Compound & Symmetry & System & lab value & Method & Remark & Volume [Å³/atom] \\
\hline
orthorhombic tridymite (SiO$_2$) & C222$_1$, No. 20 & [100] axis strained uniaxially by +0.75% & unstrained SiO2 (C2221): volume 15.08 Å³/atom (diffraction) & WC & - & 14.1 \\
tetragonal Pb$_2$ScBiO$_6$ & P4/mmm, No. 123 & - & - & GGA-PBE & - & 14.8 \\
WMoGeSi3 & Amm2 & +2% uniaxial strain along [100] & - & MACE-MPA-0 (machine-learned potential) & - & 14.1 \\
tetragonal PbCaRu$_2$O$_6$ & I$\bar{4}$2m, No. 121 & - & - & GGA-PBE & - & 12.2 \\
rock-salt TiC & Fm-3m & - & volume 10.13 Å³/atom (diffraction) & r²SCAN & - & 10.2 \\
rhombohedral PdAu$_2$In$_3$ & R3m, No. 160 & - & - & PET-OMat-S (machine-learned potential) & - & 23.2 \\
FeSi & Pm-3m & - & - & LDA & - & 10.0 \\
rhombohedral Ga$_2$CS & R3m, No. 160 & [0001] axis strained uniaxially by +1% & - & GGA-PBE & - & 16.7 \\
orthorhombic TiW$_2$NbC$_4$ & Pmm2, No. 25 & at p = 10 GPa & - & GGA-PBEsol & - & 10.3 \\
cubic MnFePd$_6$ & Fm$\bar{3}$m, No. 225 & under biaxial strain of +1.5% in the (001) plane & - & CHGNet 0.3.0 (machine-learned potential) & - & 15.0 \\
scacchite (MnCl2) & R-3m & - & - & rVV10 & not the ground state & 22.9 \\
BaPb & Cmcm & - & - & GGA-PBEsol & - & 40.3 \\